At the r²SCANh level, AgPS3 [C2/m] shows a volume of 22.3 Å³ per atom. Experiment gives it a volume of 21.13 Å³/atom (diffraction). At the PBE level, LiMgAs [F-43m] shows a volume of 19.9 Å³ per atom. According to PBE, Ni3Pt [P63/mmc] has a volume of 12.2 Å³ per atom. At the r²SCAN+rVV10 level, AuRbBr₃ [C2/m, no. 12] shows a volume of 32.4 Å³ per atom. In the lab, it shows a volume of 33.93 Å³/atom (diffraction). At the r²SCAN+D3 level, GdSeI [Pmmn, no. 59] shows a volume of 36.1 Å³ per atom. At the r²SCAN+U level, PbMnB₂O₆ [R-3, no. 148] shows a volume of 10.7 Å³ per atom. According to r²SCAN+U, TiCrSiO₅ [P-1, no. 2] has a volume of 10.5 Å³ per atom. According to r²SCAN+rVV10, NbCu₄S₄Cl [P2₁, no. 4] has a volume of 19.0 Å³ per atom. At the r2SCAN level, InPdGd [P-62m, no. 189] shows a volume of 22.2 Å³ per atom. At the PBE level, gamma-VH2 [Fm-3m] shows a volume of 6.2 Å³ per atom. Measurements on it find a volume of 6.49 Å³/atom (diffraction). According to r2SCAN, ThPdPb [P-62m] has a volume of 24.6 Å³ per atom. According to r²SCAN+rVV10, Ba2Fe2O5 [I4/mmm] has a volume of 14.3 Å³ per atom.